cadmium mercury sulfide (Cd₂HgS₃) [P3m1, No. 156], +2% biaxial strain in the (0001) plane, other dimensions held; PBEsol0; calculated smallest valence-to-conduction band gap at the same k-point 1.791 eV
SiO₂ [I4/mmm, No. 139], at 9 GPa; HSE06@PBE; calculated smallest valence-to-conduction band gap at the same k-point 7.181 eV [measured: SiO2 (P42/mnm) at ambient pressure: optical gap = 8.75 eV (single crystal, 290 K, optical absorption threshold)]
potassium lanthanum titanium oxide (KLaTi₂O₆) [I4̄2m, No. 121]; hybrid DFT (HSE06); calculated smallest valence-to-conduction band gap at the same k-point 3.405 eV
AlInGa2O6 [R3], on the lattice of ScInGa2O6; DFT (LDA); calculated smallest valence-to-conduction band gap at the same k-point 2.336 eV
Cs2Pb2Cl3IBr2 [Pmm2], +2% biaxial strain in the (001) plane; DFT (r2SCAN); calculated smallest valence-to-conduction band gap at the same k-point 1.986 eV
4H-SiC, at 15 GPa; hybrid DFT (HSE06); calculated smallest valence-to-conduction band gap at the same k-point 4.467 eV [measured: SiC (cubic, F-43m) at ambient pressure: smallest direct gap = 6.0 eV (300 K)]
Ti₃Si₃N₈ [Pm, No. 6]; DFT-PBE; calculated smallest valence-to-conduction band gap at the same k-point 2.015 eV
GeSi3 [Pmn21], +1.5% biaxial strain in the (010) plane; PBEsol+SOC; calculated smallest valence-to-conduction band gap at the same k-point 0.380 eV
CaGeS₂ [R3̄m, No. 166]; DFT-PBEsol; calculated smallest valence-to-conduction band gap at the same k-point 1.504 eV
K3TeF [Pm-3m], +2.4% biaxial strain in the (001) plane, other dimensions held; HSE06@PBE; calculated smallest valence-to-conduction band gap at the same k-point 3.111 eV
GeBiSbTe₄, atomically thin sheet, +2% uniaxial strain in its plane, at right angles to a shortest lattice vector; hybrid DFT (HSE06); calculated smallest valence-to-conduction band gap at the same k-point 0.699 eV
bismuth indium selenide (BiInSe₃), atomically thin sheet, +3.6% uniaxial strain in its plane, at right angles to a shortest lattice vector, other dimensions held; HSE06@PBE; calculated smallest valence-to-conduction band gap at the same k-point 1.220 eV
tin oxide (SnO₂) [P4₂/nmc, No. 137]; MS2; calculated smallest valence-to-conduction band gap at the same k-point 1.084 eV [measured: SnO2 (P42/mnm): band gap = 3.7 eV (n-type)]
ordered In₀.₅Ga₁.₅O₃ [Cm, No. 8], -2.4% biaxial strain in the (100) plane, other dimensions held; DFT (LDA); calculated smallest valence-to-conduction band gap at the same k-point 1.752 eV [measured: In0.5Ga1.5O3 (alloy, monoclinic beta-Ga2O3 type (dominant), C2/m): band gap = 4.55 eV (film)]
ordered AlAs₀.₅Sb₀.₅ [P4̄m2, No. 115]; DFT (LDA); calculated smallest valence-to-conduction band gap at the same k-point 0.808 eV
Ga₂Al₃P₃As₂ [Cm, No. 8]; PBE+D3; calculated smallest valence-to-conduction band gap at the same k-point 1.760 eV
CaMgNH [I41md], +0.75% biaxial strain in the (100) plane; GLLB-SC; calculated smallest valence-to-conduction band gap at the same k-point 3.829 eV
ordered CdS₀.₅Se₀.₅ [P3m1, No. 156], -1% biaxial strain in the (0001) plane; PBE+D4; calculated smallest valence-to-conduction band gap at the same k-point 0.568 eV
Bi₆Se₂Te₇ [C2/m, No. 12]; rSCAN; calculated smallest valence-to-conduction band gap at the same k-point 0.728 eV
barium zirconium tin oxide (Ba₄Zr₃SnO₁₂) [P4/mmm, No. 123], -2% biaxial strain in the (001) plane; PBE0@PBE; calculated smallest valence-to-conduction band gap at the same k-point 5.605 eV
strontium hafnium fluoride (Sr₃HfF₁₀) [Pmmm, No. 47]; HSE06@PBE; calculated smallest valence-to-conduction band gap at the same k-point 7.691 eV
α-Si₃N₄, -0.5% biaxial strain in the (11-20) plane; DFT-PBEsol; calculated smallest valence-to-conduction band gap at the same k-point 4.547 eV [measured: unstrained Si3N4 (P31c): optical gap = 5.6 eV (powder, diffuse reflectance edge)]
SnGeSi2O8 [C2], -1% biaxial strain in the (010) plane; PBE0@PBE; calculated smallest valence-to-conduction band gap at the same k-point 6.113 eV
ordered Hf₀.₇₅Zr₀.₂₅O₂ [Cmmm, No. 65], at 2.5 GPa; PBE0@PBE; calculated smallest valence-to-conduction band gap at the same k-point 6.139 eV